Task: estimate the DFT-LDA result for 1T-palladium diselenide in P3̄m1 (ε_[11̄00] = +1%, uniaxial).
Answer: density of states N(E) averaged over approximately E_F ± 0.2 eV 0.403 states/eV per atom, mean Fermi speed 5.771 10⁵ m/s, strain-induced change in total energy 0.544 meV/atom and tension-positive uniaxial stress 1.002 GPa

Q: What does GGA-PBEsol give for Zn₈Ag₂AuCu₃ in Pm (remark: doubtful: the cell's symmetry or starting geometry may have kept it from a lower structure)?
A: The volume per atom is 14.6 Å³ per atom.

Task: estimate the r²SCAN result for MgCaO₄ in P2₁/c (ordered, space group P1̄, 67% unlike pairs).
Answer: volume per atom 11.1 Å³ per atom

Task: estimate the SG4 result for YNi5Al2 in I4/mmm.
Answer: density of states N(E) averaged over approximately E_F ± 0.2 eV 0.379 states/eV per atom

Task: estimate the r²SCAN result for PdRb₂H₆ in Fm3̄m.
Answer: volume per atom 17.2 Å³ per atom

Q: What does HSE give for Ni₂PdCo₃Fe₂ in Cmmm?
A: The computed band gap is 0.00 eV.

Task: estimate the DFT-LDA result for Co₄FeZr in F4̄3m (remark: doubtful: it includes the strain energy of another functional's geometry).
Answer: formation enthalpy -0.18 eV/atom

Task: estimate the SevenNet-0 (machine-learned potential) result for CH2N4 in P1 (remark: doubtful: it includes the strain energy of another functional's geometry).
Answer: formation enthalpy 0.09 eV/atom
Experiment gives it a formation enthalpy of 236 kJ/mol, or 0.3494 eV/atom (quoted from the NIST WebBook).